Calculated properties

Calculations on Ba₂Al₂O₅ [P4/mmm, #123] (at 20 GPa) with TM yield an atomic volume of 11.9 Å³ per atom. With PBEsol, we obtain for anticotunnite Li₂O (at 12 GPa) a directionally averaged hole effective mass (harmonic mean) of 1.466 mₑ. With HISS, we obtain for Mn2Ni4PtPd [Pmmm] (+1.5% biaxial strain in the (001) plane) a calculated band gap Eg of 0.00 eV. Calculations on Y3Ni4Ge4 [Immm] with r²SCAN+rVV10 yield a formation energy of -0.78 eV atom⁻¹. With PBEsol, we obtain for Ca2LaBiO6 [R-3] an elastic tensor component C33 of 151.9 GPa, an elastic tensor component C44 of 55.56 GPa, a ν_VRH of 0.286, a longitudinal acoustic velocity (polycrystalline average) of 5.713 km/s, a transverse acoustic velocity vT in polycrystalline form of 3.128 km/s and a Debye temperature ΘD from the average sound velocity of 418.4 K. Calculations on ordered GeSe₀.₇₅Te₀.₂₅ [Pm, #6] with rev-vdW-DF2 yield a formation energy of -0.19 eV atom⁻¹. With r²SCAN, we obtain for SnPb₅Se₅Te [P2/m, #10] (at 3 GPa) an atomic volume of 28.4 Å³ per atom. With HSE06, we obtain for MnNi5Ga6 [Immm] (remark: not the ground state; doubtful: it relaxed to a cell whose proportions differ from the given one's by over 8%) a total magnetic moment per atom of 0.37 Bohr magnetons per atom. Calculations on Ca₂Co₂CuO₅ [Amm2, #38] (+1% biaxial strain in the (001) plane) with PBEsol (remark: doubtful) yield an atomic volume of 11.5 Å³ per atom. With r²SCAN+SOC, we obtain for PdAu₄ [Immm, #71] a near-Fermi-level density of states (DOS, window half-width ≈ 0.2 eV) of 0.301 states/eV per atom. Calculations on InBi [P6̄m2, #187] (+1% uniaxial strain along [0001]) with HSE06 (remark: doubtful: it relaxed to a cell whose proportions differ from the given one's by over 8%) yield an atomic volume of 29.4 Å³ per atom. Experimentally, unstrained InBi (P4/nmm) has a volume of 29.88 Å³/atom (diffraction). Calculations on RbAgHgS₂ [I4̄m2, #119] with PET-OMAD-S (machine-learned potential) yield a formation energy of -0.47 eV atom⁻¹. With mTASK, we obtain for ordered GeSe₀.₅Te₀.₅ [Pmn2₁, #31] a calculated band gap Eg of 0.82 eV. With r²SCAN, we obtain for NiAgCu6 [P2/m] (at 5 GPa) an atomic volume of 11.7 Å³ per atom. Calculations on Rh₄NiAl₅ [P4/mmm, #123] with PET-OMat-S (machine-learned potential) yield a lowest q = 0 optical phonon frequency ν_opt (minus sign if imaginary) of 76.94 cm-1. Calculations on Nb₃B₄ [Immm, #71] (-1% biaxial strain in the (100) plane) with r²SCAN yield a near-Fermi-level density of states (DOS, window half-width ≈ 0.2 eV) of 0.269 states/eV per atom, a strain energy Es of 4.199 meV/atom and a mean in-plane stress (negative in compression) of -6.535 GPa. Calculations on anosovite-type Ta₃N₅ (+1% biaxial strain in the (100) plane) with r²SCAN (remark: doubtful) yield a directionally averaged hole effective mass (harmonic mean) of 0.544 mₑ. Calculations on MgLaScO₄ [Aem2, #39] with r²SCAN yield an atomic volume of 12.6 Å³ per atom. With LDA, we obtain for Mn₂Co₄AlGe [P4/mmm, #123] a calculated band gap Eg of 0.00 eV. With evGW@r²SCAN, we obtain for C₂H₆Zn [P2₁/c, #14] (at 8 GPa) a calculated band gap Eg of 6.23 eV. Calculations on W₃VS₆Te₂ [Imm2, #44] with HSE06+D3(BJ) yield a near-Fermi-level density of states (DOS, window half-width ≈ 0.4 eV) of 0.193 states/eV per atom. With r²SCAN, we obtain for SrZrIrAl [F4̄3m, #216] an atomic volume of 19.4 Å³ per atom. With PBEsol, we obtain for Mn3Co2Ni7 [Pmmm] a unit cell dimension a of 3.466 Å, a b lattice parameter of 3.505 Å, a c-axis lattice parameter of 10.52 Å, a density ρ of 9.018 g/cm^3, an average nearest-neighbor distance ⟨dNN⟩ of 2.459 Å and a smallest first-neighbour distance of cobalt of 2.450 Å. With GW (G0W0@HSE06), we obtain for ordered MoS₀.₅SeTe₀.₅ [P3m1, #156] (+1% biaxial strain in the (0001) plane) a calculated minimum vertical band gap of 1.018 eV. Calculations on Al₅GaAs₅Se [P1, #1] with r²SCAN+SOC yield a near-Fermi-level density of states (DOS, window half-width ≈ 0.4 eV) of 0.283 states/eV per atom. With rev-vdW-DF2, we obtain for AlSeCl [Pmmn, #59] a strong-absorption edge at α = 10 × 10⁴ cm⁻¹ of 3.232 eV, a R(589 nm) of 20.75 %, a refractive index n (λ = 589 nm) of 2.673, an extinction coefficient at 589 nm of 0.036, a refractive index n (λ = 193 nm) of 2.349 and an extinction coefficient at 193 nm of 1.392. Calculations on cubic SnO₂ [Pa3̄, #205] (+1.12% shear strain between [110] and [001]) with HSE06 (remark: doubtful) yield a directionally averaged hole effective mass (harmonic mean) of 1.826 mₑ. Calculations on C₆H₁₄O₅ [C2, #5] with PET-OMat-S+D3(BJ) (machine-learned potential) (remark: without LO-TO splitting) yield a highest-frequency Γ mode without LO–TO splitting of 3212 cm-1. With HSE06, we obtain for Ir₄Hg₃Si [I4/mmm, #139] a formation energy of 0.29 eV atom⁻¹. Calculations on B₃Al₄As₆P [Imm2, #44] with r²SCAN yield a directionally averaged hole effective mass (harmonic mean) of 0.276 mₑ. Calculations on Pt₂PbGe₂ [P6₃/mmc, #194] with r²SCAN yield a near-Fermi-level density of states (DOS, window half-width ≈ 0.2 eV) of 0.358 states/eV per atom. With HSE06, we obtain for RuPt [Pm3̄m, #221] (on the lattice of RuAl) a near-Fermi-level density of states (DOS, window half-width ≈ 0.2 eV) of 0.680 states/eV per atom and a ⟨vF⟩ of 7.648 10⁵ m/s.